DFT results

Task: estimate the HSEsol result for Tl2LuYTe4 (space group I-42m).
Answer: cell volume per atom 33 Å3/atom

Q: What does r²SCAN give for OsInGa₂ (space group P2₁/c)?
A: The D_calc is 9.50 g/cm^3, the ΔE vs. competing phases is 7 meV/atom and the cohesion energy is 4.27 eV atom⁻¹.

Q: What does r²SCAN give for NaMgP (space group P63/mmc)?
A: The cell volume per atom is 21 Å3/atom.

Q: What does GGA-PBE give for Li3As (space group P63/mmc)?
A: The cell volume per atom is 16 Å3/atom.
In the lab, it shows a volume of 16.27 Å³/atom (diffraction).

Task: estimate the GGA-PBE result for LiSCN (space group Pnma).
Answer: D_calc 1.64 g/cm^3, ΔE vs. competing phases 159 meV/atom and cohesion energy 4.80 eV atom⁻¹

Task: estimate the r²SCAN result for Y-211 (BaY₂CuO₅).
Answer: transport spin polarization for the optimal current direction 0.0 %, maximum altermagnetic spin splitting 0.00 eV, mean altermagnetic spin-splitting energy ⟨ΔE⟩ 0.000 eV and energy gain of the most stable altermagnetic configuration over the lowest non-altermagnetic one -3.0 meV per magnetic atom

Task: estimate the r2SCAN+U result for rhombohedral La2NiMnO6 (space group R-3).
Answer: maximum magnetic moment on an individual atom 2.73 μ_B, Js 0.50 T and min(E_non-FM) − EFM 25 meV per magnetic atom
In experiments on La2NiMnO6 (B-site ordered monoclinic double perovskite, P21/c), the saturation moment per atom is 0.425 μB (ceramic, 10 K, SQUID-VSM magnetometry). In experiments on La2NiMnO6 (double perovskite), the ordered moment is 3 μB (ceramic, for Mn, neutron diffraction).

Task: estimate the r²SCAN result for LiU₆Be₂ (space group P6/mmm).
Answer: D_calc 16.81 g/cm^3, cohesion energy 4.61 eV atom⁻¹ and electronic DOS g(EF) 0.797 per eV per atom

Task: estimate the r2SCAN+U+rVV10 result for KMnMoCl₆ (space group Pmc2₁).
Answer: D_calc 2.69 g/cm^3 and ΔE vs. competing phases 79 meV/atom

Task: estimate the r²SCAN result for FeRhPtGa (space group I4̄m2).
Answer: maximum magnetic moment on an individual atom 3.37 μ_B, Js 0.85 T, Fermi-level spin polarization magnitude 10 % and min(E_non-FM) − EFM 60 meV per magnetic atom

Task: estimate the GGA-PBE result for trigonal Li₂ZrF₆.
Answer: K0 55 GPa

Task: estimate the r²SCAN result for Rb2KBiF6 (space group Fm-3m).
Answer: net magnetic moment μ 0.0 μ_B/atom

Q: What does GGA-PBEsol give for KBaNbO₄ (space group C2/m) (compare: mixture)?
A: The V0 (PBEsol) is 18.13 Å3/atom and the E_form at the PBEsol level is -2.678 eV atom⁻¹.

Q: What does r2SCAN+rVV10 give for RbLiGd₂S₄ (space group Cmcm)?
A: The maximum magnetic moment on an individual atom is 6.96 μ_B, the Js is 0.00 T and the min(E_non-FM) − EFM is -3 meV per magnetic atom.

Task: estimate the r²SCAN result for RhPdZn₂ (space group Fm3̄m).
Answer: net magnetic moment μ 0.0 μ_B/atom

Task: estimate the r2SCAN+rVV10 result for Rb2CoSe2F (space group P-3m1).
Answer: D_calc 5.18 g/cm^3, ΔE vs. competing phases 63 meV/atom and cohesion energy 3.57 eV atom⁻¹

Task: estimate the r²SCAN result for HgSc₂O₄ (space group C2/m).
Answer: D_calc 5.93 g/cm^3 and cohesion energy 5.71 eV atom⁻¹

Q: What does r²SCAN give for Ag₂IrO₂(AsO₄) (space group P1̄)?
A: The heat of formation is -0.8 eV atom⁻¹.

Q: What does HSE give for Lu₂ZrO₃F₄ (space group Aem2)?
A: The theoretical minimum direct energy gap is 6.00 eV.

Task: estimate the r²SCAN result for NiBeGa₂ (space group P4mm).
Answer: net magnetic moment μ 0.0 μ_B/atom

Q: What does rev-vdW-DF2 give for LaHCl₂ (space group P6₃/mmc)?
A: The cell volume per atom is 23 Å3/atom.

Q: What does r²SCAN give for RaAl₂Te₄ (space group Cccm)?
A: The heat of formation is -1.1 eV atom⁻¹.

Q: What does HSE give for CsSO3F (space group R3m)?
A: The cell volume per atom is 22 Å3/atom.

Q: What does r²SCAN give for double perovskite Cs₂AgInF₆?
A: The theoretical minimum direct energy gap is 2.76 eV.